[B3LYP] CaFeSi2O6 (C2/c): total (electronic + ionic) dielectric constant = 9.2 [measured: static permittivity 9 (hedenbergite)]
[optB86b-vdW] cubic perovskite BaZrO3: second-order elastic constant C33 = 315 GPa, second-order elastic constant C44 = 86.6 GPa, second-order elastic constant C66 = 86.6 GPa
[revTPSS] NiPS3 (C2/m) (remark: it relaxed far from the starting structure): a = 5.786 Å, unit-cell edge length b = 10.023 Å, lattice parameter c = 8.266 Å, β angle = 106.12 degrees [measured: a = 5.81 Å (on the paper's own axes)]
[rVV10] MgCu2-type LaAl2: atomic volume = 22.6 A^3/atom
[PET-OMat, Reuss's bound at 300 K, on a structure that the potential relaxed and DFT didn't] Be3Al2Si6O18 (P6/mcc): bulk modulus K = 166 GPa [measured: bulk modulus 181 GPa (beryl, single crystal, 298 K, adiabatic)]
[revPBE] ErPdSb (F-43m): atomic volume = 24.0 A^3/atom
[r2SCAN meta-GGA] beta-UO3: enthalpy of formation = -3.19 eV atom⁻¹ [measured: formation enthalpy -1220 kJ/mol (β)]
[revPBE] Ni2ZrAl (Fm-3m): atomic volume = 14.6 A^3/atom